First-principles data

compound & space group & system & method & remark & computed lowest direct bandgap [eV] & expt. \\
\hline
galena (PbS) & Fm-3m & on the r2SCAN+rVV10 structure & G0W0@r2SCAN & - & 1.00 & smallest direct gap 0.41 eV (rocksalt, 300 K, direct) \\
perovskite TbScO₃ & - & - & PBEsol & 4f levels left out & 4.51 & TbScO3 (Pnma): optical gap 5.61 eV (extrapolated as a direct edge, at an unstated temperature, by spectroscopic ellipsometry, on a film) \\
HgCl2 & Pnma & - & PBEsol & it relaxed far from the starting structure & 2.72 & optical gap 4.45 eV (300 K, optical absorption edge) \\
orthorhombic GeS & Pnma, no. 62 & - & rVV10 & - & 1.37 & smallest direct gap 1.59 eV (single crystal, 295 K, photoreflectance) \\
triclinic CuWO4 & P-1 & - & HSEsol & - & 3.51 & - \\
rock salt SrS & - & - & HSE06 & - & 3.98 & smallest direct gap 4.83 eV (NaCl structure, 2 K, at X) \\
monoclinic Ca₄GdO(BO₃)₃ & Cm, no. 8 & - & r2SCAN+rVV10 & - & 4.99 & - \\
hexagonal BaFe₁₂O₁₉ & P6₃/mmc, no. 194 & - & r2SCAN+D3 & D3 may have made this false & 1.25 & - \\
monoclinic K₂EuGeSe₅ & P2₁/c, no. 14 & on the r2SCAN+rVV10 structure & B3LYP & - & 1.80 & band gap 1.84 eV (monoclinic) \\
monoclinic Na₂In₂GeS₆ & Cc, no. 9 & on the r2SCAN+rVV10 structure & DD-RSH-CAM with spin-orbit coupling & - & 4.27 & band gap 3.17 eV (powder, 298 K, UV-vis diffuse reflectance) \\
monoclinic CdP₄ & P2₁/c, no. 14 & - & r2SCAN0 & - & 1.96 & band gap 1.0 eV (monoclinic) \\
Fe2BP3O12 & P63/m & - & optB88-vdW & - & 1.31 & - \\
mullite-type Bi₂Fe₄O₉ & - & on the r2SCAN+U structure & HLE17 & - & 1.78 & Bi2Fe4O9 (Pbam): smallest direct gap 2.8 eV (film, optical) \\
hexagonal CaZnOS & P6₃mc, no. 186 & - & HSE06 & - & 3.96 & optical gap 4.5 eV (the peak of the host exciton's band, not its onset, at 10 K, by luminescence excitation spectroscopy, on a powder) \\
rhombohedral AgBiP₂Se₆ & R3̄, no. 148 & on the r2SCAN+rVV10 structure & evGW0 & - & 2.35 & smallest direct gap 1.67 eV (20 K, micro-thermoreflectance) \\
CsTmCdTe3 & Cmcm & on the r2SCAN+rVV10 structure & PBE0 & 4f levels left out & 2.92 & band gap 2.01 eV (orthorhombic) \\